DFT results

At the MACE-MPA-0 (machine-learned potential) level, CoPdB (cobalt palladium boride) (Ima2) (remark: without LO-TO splitting) shows a highest zone-center phonon of 417 cm⁻¹.

According to PBEsol, PdMg3 intermetallic (Pm-3m) (remark: without LO-TO splitting) has a highest zone-center phonon of 325 cm⁻¹.

According to MACE-MPA-0 (machine-learned potential), AlPO4 (I-4) (uniaxial strain ε = +2.4% along [110]) (remark: without LO-TO splitting) has a highest zone-center phonon of 1091 cm⁻¹.

According to PBE+D3(BJ), 1T-TaS2 (remark: without LO-TO splitting) has a highest zone-center phonon of 378 cm⁻¹. Experimentally, TaS2 (2H, P63/mmc) has a highest zone-centre phonon of 400 cm⁻¹ (Raman spectroscopy).

At the PET-OMat-S (machine-learned potential) level, AlSc4N5 (I4/m) (remark: without LO-TO splitting) shows a highest zone-center phonon of 584 cm⁻¹.

According to PBEsol, ordered Ga0.5Al0.5P (P-4m2) ((110)-plane biaxial strain: +2.4%, cell clamped out of plane) (remark: without LO-TO splitting) has a highest zone-center phonon of 407 cm⁻¹.

According to PET-MAD-S 1.6 (machine-learned potential), zinc-blende AlP (+2.4% equibiaxial strain in (110)) (remark: without LO-TO splitting) has a highest zone-center phonon of 421 cm⁻¹. Experiment gives unstrained AlP (zincblende, F-43m) a zone-centre TO phonon of 54.62 meV (300 K).

At the PBE level, In2GaPAs2 (P3m1) (remark: without LO-TO splitting) shows a highest zone-center phonon of 334 cm⁻¹.